{"formula": "Bi₂SeTe₂", "case": "isolated sheet", "xc": "DFT (PBEsol)", "remark": "without LO-TO splitting", "highest zone-center phonon [cm⁻¹]": 161}
{"formula": "Ga₂InC₂", "sg": "I4/mmm, tetragonal", "xc": "DFT (PBE)", "calculated band gap [eV]": 0.00}
{"formula": "NaCl-type lanthanum monotelluride", "xc": "DFT (PBE)", "volume [Å³ per atom]": 34.0, "experiment": "volume 33.32 Å³/atom (diffraction)"}
{"formula": "rhombohedral potassium niobate", "sg": "R3m, rhombohedral", "xc": "HSE06@PBE", "calculated smallest direct gap [eV]": 4.985}
{"formula": "SrGa2", "sg": "P6/mmm", "case": "+0.8% uniaxial strain along [1-100]", "xc": "r2SCAN meta-GGA", "remark": "without LO-TO splitting", "highest zone-center phonon [cm⁻¹]": 220}
{"formula": "WTeSe", "case": "isolated sheet", "xc": "HSE06 hybrid DFT", "calculated band gap [eV]": 1.93}
{"formula": "InGa₃P₂As₂", "sg": "Amm2, orthorhombic", "xc": "DFT-LDA", "formation energy [eV per atom]": -0.30}
{"formula": "Cr₂NbMoN₄", "sg": "P3m1, trigonal", "case": "ε_biax = +1.5% in the (0001) plane", "xc": "vdW-DF-C09", "calculated band gap [eV]": 0.00}
{"formula": "cubic double perovskite barium iron molybdate", "xc": "DFT (PBE)", "volume [Å³ per atom]": 13.4, "experiment": "volume 13.13 Å³/atom (diffraction)"}
{"formula": "BaPbIrO4", "sg": "I4mm", "xc": "DFT (PBEsol)", "density of states within about 0.2 eV of the Fermi level [states/eV per atom]": 0.464}
{"formula": "Ge₃SiS₈", "sg": "R3̄m, rhombohedral", "xc": "PET-OMAD-S (machine-learned potential)", "shear modulus (Hill average) [GPa]": 43.23, "Young's modulus (Hill average) [GPa]": 104.8, "elastic constant C11 [GPa]": 122.3, "elastic constant C12 [GPa]": 30.65, "elastic constant C13 [GPa]": 25.26, "elastic constant C33 [GPa]": 140.7}
{"formula": "W₅Mo₃", "sg": "R32, rhombohedral", "xc": "DFT-LDA", "volume [Å³ per atom]": 15.6}